Q: What does DFT (PBE) give for the (11-20) surface of K4HgP2 (space group R-3m) (5.6 Å film)?
A: The calculated energy gap is 0.61 eV.

Q: What does DFT (PBEsol) give for a (1 0 0) slab of ordered Ga0.2Al0.8As (space group #82) (9.0-Å-thick slab)?
A: The γ_surf is 1.25 J m⁻².

In the lab, undoped Cu3TaS4 (P-43m) shows an optical gap of 2.7 eV (at an unstated temperature, by optical absorption).
Task: estimate the DFT (PBEsol) result for S-site Sb in sulvanite-type Cu3TaS4 (space group #215) (on 1 of 16 sublattice sites).
Answer: calculated largest Eg near the Fermi energy 1.467 eV and calculated energy of the lowest unoccupied state relative to the highest occupied state 0.000 eV

Task: estimate the MACE-MPA-0 (machine-learned potential) result for Sn-site Nb in Sr3Sn2O7 (space group #63) (on 1 of 4 sublattice sites).
Answer: substitution energy -3.22 eV

Task: estimate the PBE+D3(BJ) result for neutral W on the Ti site in WTiS2Te2 (space group #187) (supercell size: 24 atoms).
Answer: average outward displacement of the defect's nearest neighbors -0.023 Å and maximum host-atom displacement 0.031 Å

Q: What does PW91 give for TiTaSi2 (space group #71)?
A: The density of states within about 0.2 eV of the Fermi energy is 0.480 states/eV per atom and the average electron speed at the Fermi level is 5.411 10⁵ m/s.

Q: What does r2SCAN meta-GGA give for a neutral Hf vacancy (site 2 of 2) in Hf3SnO8 (space group #71) (supercell size: 24 atoms) (remark: doubtful)?
A: The net μ_spin per cell is 2.092 Bohr magnetons.

Q: What does r2SCAN meta-GGA give for ScTaO4 (space group #7)?
A: The calculated energy gap is 3.46 eV.

Q: What does PET-OMat-S (machine-learned potential) give for Zn3HgCd4Te8 (space group C2)?
A: The shear modulus (VRH average) is 16.21 GPa, the E_Hill is 42.42 GPa, the highest phonon frequency at q = 0 for the cell used in the calculation is 166.0 1/cm, the enthalpy of mixing ΔH_mix from the I-42d end members ZnCdTe2 and HgCdTe2 is 3.526 meV per atom, the ν (Hill average) is 0.309 and the polycrystalline P-wave velocity is 3.191 km s⁻¹.

Task: estimate the PET-OMAD-S (machine-learned potential) result for Ge-site Bi in YAl2Ge2 (space group #164) (on 1 of 12 sublattice sites).
Answer: substitution energy 1.37 eV

Q: What does MACE-MPA-0 (machine-learned potential) give for a neutral Si vacancy (site 5 of 5) in SiC (space group #8) (Si-rich environment, 30 atoms per supercell)?
A: The E_f is 2.42 eV.

Task: estimate the DFT (PBEsol) result for Si3C2Sn (space group Cmc21).
Answer: density of states within about 0.4 eV of the Fermi energy 0.222 states/eV per atom